Computed values

With HSE12s, we obtain for UIrSi₃ [I4mm, no. 107] a net spin moment of 0.6 μ_B/atom. When UIrSi3 (I4mm) is measured, the saturation moment per atom is 0.132 μB (single crystal, in a saturating field, along c, 2 K, magnetisation). With MS-B86bl, we obtain for Cu₃O₂F₂ [P2₁/c, no. 14] a net spin moment of 0.4 μ_B/atom. Calculations on the (110) surface of MnFeAs [F-43m, no. 216] (thickness t = 5.7 Å) with PBEsol+SOC (remark: doubtful) yield a net spin moment of 0.6 μ_B/atom. With DFT-LDA, we obtain for PuB₂C [R-3m, no. 166] a net spin moment of 1.1 μ_B/atom. Calculations on the (110) surface of TaFe [Pm-3m, no. 221] (thickness t = 8.6 Å) with DFT-LDA yield a net spin moment of 0.1 μ_B/atom. Calculations on the (110) surface of CoPtNi₂Al₂ [P4mm, no. 99] (thickness t = 4.0 Å) with SOGGA yield a net spin moment of 0.2 μ_B/atom. Calculations on VNbO₄ [C2/m, no. 12] with vdW-DF yield a net spin moment of 0.3 μ_B/atom. With DFT-LDA, we obtain for the (11-20) surface of RbCrVCl₆ [P312, no. 149] (thickness t = 9.3 Å) a net spin moment of 0.7 μ_B/atom. Calculations on the (101) surface of ZrMnGe₂ [P4/nmm, no. 129] (thickness t = 10.4 Å) with HISS yield a net spin moment of 1.0 μ_B/atom. Calculations on the (10-10) surface of Rh5Co [P-3m1] (9.2 Å film) with DFT (PBEsol) yield a net spin moment of 0.3 μ_B/atom. Calculations on U₂Co₂Sn [P4/mbm, no. 127] with MS0 (remark: doubtful) yield a net spin moment of 0.3 μ_B/atom. Calculations on the (100) surface of Pu₂Pd₂In [P4/mbm, no. 127] (thickness t = 11.1 Å) with DFT-LDA (remark: not the ground state) yield a net spin moment of 2.1 μ_B/atom. Calculations on Rh₄CoNi₄ [I4/mmm, no. 139] with r2SCAN meta-GGA yield a net spin moment of 0.9 μ_B/atom. Calculations on the (010) surface of CrPdAs [Pnma, no. 62] (thickness t = 5.7 Å) with DFT (PBEsol) yield a net spin moment of 1.0 μ_B/atom. Calculations on the (10-10) surface of CsVMo2O8 [P-3m1] (9.8 Å film) with DFT-LDA yield a net spin moment of 0.2 μ_B/atom. Calculations on the (11-20) surface of BaRhTeO₆ [P312, no. 149] (thickness t = 5.2 Å) with HISS yield a net spin moment of 0.1 μ_B/atom. Calculations on a (100)-oriented film of PdNi₄ (parent-cubic {211} orientation, with a thickness of about 7 Å) with WC yield a net spin moment of 0.6 μ_B/atom. With DFT (PBEsol), we obtain for the (100) surface of Cu₂MnSiS₄ [I-42m, no. 121] (thickness t = 13.2 Å) a net spin moment of 0.6 μ_B/atom. With DFT (PBEsol), we obtain for the (110) surface of HfZr₃VN₅ [I4mm, no. 107] (thickness t = 6.7 Å) (remark: not the ground state) a net spin moment of 0.1 μ_B/atom. Calculations on the (110) surface of RhNiCuZn [F-43m, no. 216] (thickness t = 6.1 Å) with DFT (PBEsol) yield a net spin moment of 0.2 μ_B/atom. Calculations on the (100) surface of Fe₂Zr₂CSi₂ [C2/m, no. 12] (thickness t = 7.9 Å) with r2SCAN meta-GGA (remark: doubtful) yield a net spin moment of 0.2 μ_B/atom. Calculations on Rb4RhO4 [C2/m] with SCAN yield a net spin moment of 0.3 μ_B/atom. Calculations on the (110) surface of Ag₂PdCoF₆ [P-1, no. 2] (thickness t = 6.4 Å) with DFT (PBEsol) yield a net spin moment of 0.3 μ_B/atom. Calculations on the (010) surface of Y2CoMnO6 [P21/c] (11.1 Å film) with HSE12s yield a net spin moment of 0.6 μ_B/atom. Calculations on RhNi₃ [I4/mmm, no. 139] with HSEsol (remark: doubtful: the cells may be in different spin or electronic states, so their differences needn't come from the stated change) yield a net spin moment of 1.0 μ_B/atom. With DFT (PBEsol), we obtain for the (100) surface of EuGa₄ [I4/mmm, no. 139] (thickness t = 4.3 Å) a net spin moment of 1.4 μ_B/atom. With r2SCAN meta-GGA, we obtain for IrCo2 [C2/m] a net spin moment of 1.4 μ_B/atom. Calculations on the (001) surface of Mg4VO5 [I4/m] (6.4 Å film) with r2SCAN meta-GGA (remark: not the ground state) yield a net spin moment of 0.3 μ_B/atom. Calculations on Ni₂Co₄PdPt [Pm, no. 6] with r2SCAN meta-GGA yield a net spin moment of 1.2 μ_B/atom. Calculations on MnAl [Pmma, no. 51] with DFT (PBEsol) yield a net spin moment of 1.1 μ_B/atom. Calculations on the (10-10) surface of Co2Ni2Cu [P-3m1] (4.3 Å film) with DFT (PBEsol) yield a net spin moment of 1.0 μ_B/atom. Calculations on ScIr2Co [C2/m] with DFT-LDA yield a net spin moment of 0.2 μ_B/atom.